- KAu₃O₂ [P3̄m1]: MS2 calculated lowest direct band-gap energy E_dir 1.910 eV
- B2 TiZn: DFT-PBE cell volume per atom 15.6 Å^3/atom
- MoPtP2F2 [P3m1], at 1.5 GPa: TPSS (remark: doubtful) near-Fermi-level density of states (DOS, window half-width ≈ 0.2 eV) 0.426 states/eV per atom
- C15 MgZn₂: DFT-PBE cell volume per atom 16.7 Å^3/atom [expt.: MgZn2 (P63/mmc): volume = 16.23 Å³/atom (diffraction)]